Ti6InGe (P-6m2, #187) | DFT (r2SCAN) | volume 16.9 Å^3/atom
Ti2Se (P6_3/mmc, #194) | r2SCAN+SOC | volume 17.5 Å^3/atom [experimental value: Ti2Se (Pnnm): volume 16.46 Å³/atom (diffraction)]